{"formula": "alpha-quartz SiO2", "sg": "P3121", "xc": "DFT (PBEsol)", "V/N [Å³/atom]": 12.9, "experiment": "volume = 12.56 Å³/atom (diffraction)"}